Computed values

Calculations on GeMoN2F4 (Amm2, orthorhombic) with PBE+D2 (remark: doubtful) yield a directionally averaged hole effective mass (harmonic mean) of 3.175 m0.

With SevenNet-l3i5 (machine-learned potential), we obtain for InGaN2 (Cm, monoclinic) (-1.5% uniaxial strain along [010], other dimensions held) an energy relative to the unstrained structure of 2.327 meV per atom and a uniaxial stress σ (positive in tension) of -3.632 GPa.

Calculations on CoNiF4 (Cmmm) with GGA-PBE yield a formation energy from the elements of -1.74 eV atom⁻¹.

Calculations on Pb2ZrSnO6 (P4/mmm, tetragonal) (on the lattice of Pb2TiSnO6) with GGA-PBEsol (remark: doubtful) yield an electron effective mass of 0.26 m0.

With GGA-PBE, we obtain for PF4Br (P4/nmm, tetragonal) (on the lattice of PF4I) (remark: doubtful) a directionally averaged hole effective mass (harmonic mean) of 4.445 m0.

With PW91, we obtain for a sheet of NbWTe4 (+3% uniaxial strain in its plane, at right angles to a shortest lattice vector, other dimensions held) a work function Φ of 4.96 eV.

With DFT-LDA, we obtain for Pt4B3 (C2/c, monoclinic) an average volume per atom of 11.5 Å³ per atom.

With revTPSS, we obtain for rutile-type ZrO2 (P42/mnm) a directionally averaged hole effective mass (harmonic mean) of 1.923 m0.

With GGA-PBE, we obtain for face-centered cubic palladium a length of lattice vector a of 3.942 angstrom, a ρ_calc of 11.54 g/cm³, an average nearest-neighbor distance ⟨dNN⟩ of 2.787 angstrom and a min. NN distance for Pd of 2.787 angstrom. Measurements on it find a = 3.89 Å (fcc) and a density of 12.1 g/cm³ (fcc (A1)).

Calculations on CuMnO2 (P-1, triclinic) (at 4.5 GPa) with r²SCAN yield a directionally averaged hole effective mass (harmonic mean) of 2.077 m0 and a largest atomic spin magnetic moment of 3.672 μB. Experimentally, CuMnO2 (triclinic, magnetically ordered, P-1) at ambient pressure has an ordered moment of 3.05 μB (powder, for Mn, earlier neutron diffraction).

Calculations on zirconium germanate (Cmmm, orthorhombic) with TASK yield an electron effective mass of 0.42 m0.

Calculations on K2CoI4 (P21/m) (+0.8% biaxial strain in the (001) plane) with optB88-vdW yield a magnetic moment of 0.43 μB/atom.